Simulation summary

| Formula | Space group | System | measured | Theory | Remark | Result |
|---|---|---|---|---|---|---|
| caesium hydroxide | #36 | - | - | r²SCAN+rVV10 | - | average volume per atom 18 Å³/atom |
| chalcostibite CuSbS2 | Pnma | - | formation enthalpy = -126.9 kJ/mol, or -0.3288 eV/atom (powder, 298 K, EMF with a Cu+ solid electrolyte) | PBE | - | enthalpy of formation -0.2 eV atom⁻¹ |
| schafarzikite (FeSb₂O₄) | - | - | highest zone-centre phonon = 709 cm⁻¹ (polarised Raman) | PET-OMat, harmonic, on a structure that the potential relaxed and DFT didn't | without LO-TO splitting | highest Γ-point phonon frequency 696 cm^-1 |
| chromic fluoride | #167 | - | - | PBE+D3 | D3 may have made this false | average volume per atom 12 Å³/atom |
| alpha-nickel sulphide | - | - | band gap = 0.15 eV (hexagonal NiAs-type, low-temperature phase, single crystal, optical reflectivity) | optB86b-vdW | - | calculated electronic band gap 0.0 eV |
| CaMg₂Bi₂ | #164 | on the r2SCAN+rVV10 structure | - | HSE06 | - | calculated electronic band gap 1.1 eV |
| MnP-type platinum monogermanide | - | - | formation enthalpy = -91 kJ/mol (by direct synthesis calorimetry) | BEEF-vdW, with its ensemble's spread | - | enthalpy of formation -0.4 eV atom⁻¹ |
| wurtzite CdSe | P63mc | on the r2SCAN+rVV10 structure | band gap = 1.75 eV (hexagonal) | GLLB-SC | - | calculated Eg (direct) 1.51 eV |
| B3 beryllium selenide | - | on the r2SCAN structure | smallest direct gap = 5.5 eV (zincblende, direct gap at zone centre) | QSGW | - | calculated Eg (direct) 6.48 eV |
| hexagonal perovskite Ba₃MgSb₂O₉ | - | - | a = 5.844, c = 14.409 Å (diffraction) | r²SCAN+D4 | - | lattice parameter along the a axis 5.842 Å; c-axis lattice parameter 14.422 Å |
| wulfenite (lead molybdenum oxide) | - | - | static permittivity = 40.6 (along c, 297.5 K, dielectric measurement at 1.59 kHz) | HSE06 | - | static dielectric constant ε0 42 |
| Fe₂MnGa | #225 | - | - | PBE0 | - | calculated electronic band gap 0.0 eV |
| alpha-elemental chromium | - | - | C44 = 100.7 GPa (bcc, 300 K) | HSEsol | - | elastic stiffness c33 274 GPa; elastic stiffness c44 113 GPa; elastic stiffness c66 113 GPa |
| hexagonal close-packed zinc metal | - | - | shear modulus = 41.9 GPa (hexagonal), Young's modulus = 108 GPa (298 K), Poisson's ratio = 0.25 (298 K), C11 = 161 GPa (hexagonal, single crystal, 298 K, adiabatic), C12 = 34.2 GPa (hcp), C13 = 50.8 GPa (hexagonal, single crystal) | vdW-DF2 | it relaxed far from the starting structure | shear modulus (isotropic average) 13.5 GPa; tensile modulus (isotropic) 34.9 GPa; aggregate Poisson's ratio 0.286; elastic stiffness c11 94.9 GPa; elastic stiffness c12 32.0 GPa; elastic stiffness c13 11.2 GPa |
| manganese(II) aluminate spinel | - | - | ordered moment = 3.58 μB (spinel, for Mn, 4.2 K, tetrahedral site, inversion 0.042, not corrected for inversion, neutron diffraction) | rev-vdW-DF2 | - | spin magnetic moment of Mn 3.85 μ_B |
| rhombohedral tetracesium lead hexabromide | - | - | Cs4PbBr6 (R-3c): highest zone-centre phonon = 126 cm⁻¹ (film, Raman spectroscopy) | PBE0 | without LO-TO splitting | highest Γ-point phonon frequency 120 cm^-1 |
| chromium dichloride | #58 | - | formation enthalpy = -395 kJ/mol (standard enthalpy) | MACE-MPA-0 (a learned potential that was trained on PBE), at its own relaxed structure and not DFT's | - | enthalpy of formation -0.9 eV atom⁻¹ |
| AlB2-type manganese diboride | - | - | formation enthalpy = -94.14 kJ/mol (298 K) | PBE | - | enthalpy of formation -0.3 eV atom⁻¹ |
| pyrochlore LHO | #227 | - | - | r2SCAN | - | highest vibrational frequency at Γ including longitudinal-transverse optical splitting 763 cm^-1 |
| matlockite-type bismuth(III) oxyiodide | - | - | band gap = 1.9 eV (tetragonal, powder, UV-vis diffuse reflectance) | HSE06 | it relaxed far from the starting structure | calculated electronic band gap 2.3 eV |
| sodium trihydrogen selenite | #14 | - | optical gap = 4.9 eV (single crystal, 298 K, approximate value, optical absorption edge) | r²SCANh | - | calculated electronic band gap 5.7 eV |
| ZrGeTe4 | Cmc21 | on the r2SCAN+rVV10 structure | - | DD-RSH-CAM | - | calculated Eg (direct) 0.78 eV |
| Cr2O3 | R-3c | - | refractive index = 2.55 (hexagonal) | RPBE | of the electrons alone, at long wavelengths | refractive index 3.04; Δn 0.118 |
| NaNO2 | Imm2 | - | - | revPBE | - | elastic stiffness c33 44.4 GPa; elastic stiffness c44 10.6 GPa; elastic stiffness c66 8.2 GPa |
| CsCl-type ScPt | - | - | volume = 17.45 Å³/atom (diffraction) | optB88-vdW | - | average volume per atom 18 Å³/atom |
| rhombohedral tetraboron carbide | #166 | - | a = 5.6, c = 12.07 Å | revPBE+D3 | - | lattice parameter along the a axis 5.598 Å; c-axis lattice parameter 12.007 Å |
| RuIn3 | P42/mnm | - | - | vdW-DF-cx | - | calculated Eg (direct) 0.57 eV |
| VCo3 | P63/mmc | - | - | r²SCAN+rVV10 | - | cohesive energy (Ec) 5.03 eV atom⁻¹ |
| C14 NbMn₂ | - | - | - | r2SCAN | - | cohesive energy (Ec) 4.34 eV atom⁻¹ |
| C15 PrPt₂ | - | - | - | vdW-DF2 | - | enthalpy of formation -1.1 eV atom⁻¹ |
| CuMnO2 | C2/m | - | - | BEEF-vdW | - | shear modulus (isotropic average) 38.3 GPa; tensile modulus (isotropic) 101 GPa; aggregate Poisson's ratio 0.323; elastic stiffness c11 87.8 GPa; elastic stiffness c12 43.5 GPa; elastic stiffness c13 58.8 GPa |
| cubic dilithium sulfide | - | on the r2SCAN structure | cohesive energy = 3.59 eV per atom (heats of formation) | diffusion Monte Carlo | - | cohesive energy (Ec) 3.58 eV atom⁻¹ |